Computed values

Calculations on In3AsP2 [Cc] with r²SCAN+rVV10 yield a G of 32 GPa and a Young's modulus (Y) of 83 GPa.
Calculations on Bi3AsTe6 [Pm] with DFT-HSE06 yield a computed energy gap of 0.91 eV.
With DFT-r2SCAN, we obtain for intermetallic Sr4Bi3 [I-43d] a density of 6.17 g/cm3, an energy above the convex hull of competing phases of 25 meV per atom, an energy of cohesion of 3.09 eV per atom and a density of states at the Fermi level of 0.82 per eV per atom.
With DFT-r2SCAN, we obtain for pyrite-type NiS2 [Pa-3] a largest atomic magnetic moment of 1.31 Bohr magnetons, a saturation magnetization of 0.00 T and a magnetic energy difference ΔE = E_other − EFM (lowest-energy other order) of -90 meV per magnetic atom. In experiments on NiS2 (Pa-3), the ordered moment is 1.2 μB (for Ni, at 1.5 K, by neutron diffraction, on a powder).
With r²SCAN+U, we obtain for Ca8La8Co7RhNb8O48 [P1] a V/N of 12.5 Å^3/atom.
Calculations on Nb3SeS3 [P6_3/m] with r²SCAN+D4 yield a degree of elongation of the equilibrium particle shape of 1.33, an equilibrium morphology flatness of 1, an area fraction of the dominant facet family in the Wulff shape of 53 %, a Wulff-averaged surface energy of 0.89 J m⁻², a formation energy ΔEf for a 5 nm crystallite of -1.071 eV per atom and a Wulff crystal sphericity of 0.93.
Calculations on an intermetallic Pt6CuGa(1 1 0) slab [Fm-3m] with DFT-r2SCAN yield an electron work function of 5.01 eV.
With DFT-r2SCAN, we obtain for V3AsTe3 [P63/m] a largest atomic magnetic moment of 1.66 Bohr magnetons, a saturation magnetization of 0.00 T and a magnetic energy difference ΔE = E_other − EFM (lowest-energy other order) of -44 meV per magnetic atom.
Calculations on an intermetallic ZrNbNi6(20-21) slab [P-6m2] (no spin) with DFT-r2SCAN yield a surface energy of 2.41 J m⁻².
Calculations on the (100) surface of CaLaAlO4 [I4mm] with DFT-r2SCAN yield a surface energy of 1.39 J m⁻².
Calculations on hafnium zirconium telluride (HfZr27Te26) [Amm2] with DFT-r2SCAN yield a density of 7.54 g/cm3, an energy above the convex hull of competing phases of 60 meV per atom, an energy of cohesion of 5.00 eV per atom and a density of states at the Fermi level of 0.14 per eV per atom.
With r²SCAN+rVV10, we obtain for mercury cadmium telluride (Hg2CdTe3) [Cmc2_1] a net magnetization of 0.00 μ_B/atom.